Calculated properties

formula; symmetry; case; theory; remark; result; measured
Zr6Ge2N; P-31m; -; hybrid DFT (HSE06); without LO-TO splitting; highest-frequency Γ mode without LO–TO splitting 398 cm^-1; -
Hf2ZrTiSi4; Pm; -; DFT (PBEsol); -; formation energy -0.90 eV atom⁻¹; -
TaMoCN; P3m1; 19% unlike-species pairs, P3m1 ordering; PET-MAD-S 1.6 (machine-learned potential); -; average volume per atom 10.7 Å³/atom; -
Ni7Cd; Fm-3m; -; PBEsol+DMFT; -; "long-time d-shell moment in the paramagnet (maximum over sites) 0.283 μB; largest instantaneous d-shell magnetic moment 1.032 μB; effective mass enhancement 2.273"; -
Ba2TaO4; I4/mmm; +1.6% uniaxial deformation along [001]; hybrid DFT (HSE06); -; average volume per atom 16.0 Å³/atom; -
Ba2BiTaO6; R-3; -0.8% uniaxial deformation along [11-20]; DFT (PBEsol); doubtful: the cells may differ in a second way, such as a distortion that only some of them made, so their differences needn't come from the stated change; computed energy band gap 2.36 eV; Ba2BiTaO6 (R-3): band gap = 3.2 eV (film, 40 nm, optical absorption)
calcium nitride chloride; R-3m; +4.5% shear deformation between [1-100] and [11-20]; LDA (VWN); doubtful; effective mass of electrons 0.56 m₀; -
Fe2CoMn3Ni2; R3m; -; DFT (r2SCAN); doubtful; average volume per atom 12.5 Å³/atom; -
Rh3Co2; Cmmm; -; DFT (LDA); -; computed energy band gap 0.00 eV; -
Ca2AlNbO6; Fm-3m; -; hybrid DFT (HSE06); -; "computed smallest direct gap 4.612 eV; GH 114.3 GPa; modulus of elasticity (Hill average) 286.3 GPa; elastic stiffness constant C11 344.0 GPa; elastic stiffness constant C12 117.1 GPa; elastic stiffness constant C44 114.9 GPa"; -
Ag2Sn2SiGeSe8; C2; (010)-plane biaxial strain: -3%; hybrid DFT (HSE06); -; mean density of states in a window of roughly ±0.4 eV centred on EF 0.352 states/eV per atom; -
Sr2TeCl2; P-3m1; in the unit cell of Ca2TeCl2; HSE06+D3(BJ); -; computed smallest direct gap 4.219 eV; -